epsilon-HfH2 was studied in PET-OMAD-S (machine-learned potential), where its elastic constant C44 equals 37.98 GPa, its largest normal-mode wavenumber at the simulation cell's Brillouin-zone center equals 1359 cm^-1, its Poisson's ratio (Hill) equals 0.407, its polycrystalline P-wave velocity equals 4.077 km/s, its polycrystalline transverse sound velocity equals 1.616 km/s and its θD from the mean sound velocity equals 267.2 K.
Experimentally, CdSe (P63mc) has a volume of 28.05 Å³/atom (diffraction). Within r2SCAN, CdSe in R3m is found to have a mean atomic volume of 28.9 A^3/atom.
Within PET-MAD-S 1.6 (machine-learned potential), orthorhombic Ga4Al2Sb5As in C222 is found to have a largest normal-mode wavenumber at the simulation cell's Brillouin-zone center of 267.1 cm^-1.
orthorhombic ordered Zr0.5Ti0.5Ni2Si2 in Cmmm was studied in MACE-MPA-0 (machine-learned potential), where its formation energy from the elements equals -0.75 eV/atom.
rhombohedral YHf2 in R-3m was studied in optPBE-vdW, where its DOS near EF (about ±0.2 eV) equals 1.248 states/eV per atom and its ⟨vF⟩ equals 2.762 10⁵ m/s.
Within PBEsol, monoclinic Ba2GeTe4 in P2_1/m (remark: doubtful) is found to have an electron band mass of 0.57 m_0.
Within MACE-MPA-0 (machine-learned potential), orthorhombic ordered Ba0.5Sr0.5Ni2 in Immm is found to have a min. optical phonon freq. at Γ (imag. as negative) of 73.18 cm^-1.
trigonal ordered Ga0.5Al0.5As0.5Sb0.5 in P3m1 (biaxial ε∥ = -3.6%, (0001) plane) was studied in PBEsol, where its mean atomic volume equals 24.2 A^3/atom.